Formula & Symmetry & Case & Functional & Volume [Å3/atom] & expt. \\
\hline
rhombohedral AlBNAs & R3m, rhombohedral & at 6 GPa & rev-vdW-DF2 & 12.1 & - \\
antifluorite Li2Te & Fm-3m & - & PET-OMAD-S (machine-learned potential) & 22.3 & volume = 22.93 Å³/atom (diffraction) \\
α-Li$_{2}$O & - & -1.2% biaxial strain in the (111) plane & PET-OMat-S (machine-learned potential) & 8.1 & unstrained Li2O (Fm-3m): volume = 8.26 Å³/atom (diffraction) \\
hexagonal NiAl & P-6m2, hexagonal & - & PET-OMat-S (machine-learned potential) & 12.5 & NiAl (Pm-3m): volume = 11.96 Å³/atom (diffraction) \\
NaInSe2 & R-3m & - & DFT-PBEsol & 23.8 & volume = 23.79 Å³/atom (diffraction) \\
rock-salt ZrC & Fm-3m & at 12 GPa & DFT-PBE & 12.4 & ZrC (Fm-3m) at ambient pressure: volume = 12.98 Å³/atom (298 K, diffraction) \\
half-Heusler LiInGe & - & - & DFT (LDA) & 19.9 & - \\
Na & Im-3m & at 8 GPa & DFT-PBEsol & 23.3 & Na (Im-3m) at ambient pressure: volume = 37.98 Å³/atom (78 K, diffraction) \\
SrCd2Sb2 & P-3m1 & - & DFT-PBEsol & 29.7 & volume = 30.04 Å³/atom (diffraction) \\
antifluorite Rb$_{2}$S & Fm-3m, cubic & - & SevenNet-l3i5 (machine-learned potential) & 40.5 & volume = 37.31 Å³/atom (diffraction) \\
C49 ZrSi$_{2}$ & - & - & DFT (LDA) & 16.0 & volume = 16.79 Å³/atom (diffraction) \\
zinc-blende CdS & - & - & WC & 24.7 & volume = 24.81 Å³/atom (diffraction) \\
4H-Ag & - & at 2.5 GPa & EAM (force field) & 16.7 & Ag (P63/mmc) at ambient pressure: volume = 18.04 Å³/atom (diffraction) \\
wurtzite ZnTe & P6$_{3}$mc, hexagonal & - & PET-OMat-S (machine-learned potential) & 29.6 & volume = 27.59 Å³/atom (diffraction) \\
B11 ZrAg & - & - & DFT (r2SCAN) & 20.0 & volume = 19.85 Å³/atom (diffraction) \\
coloradoite (HgTe) & - & at 2 GPa & DFT-PBEsol & 33.3 & HgTe (F-43m) at ambient pressure: volume = 34.01 Å³/atom (diffraction) \\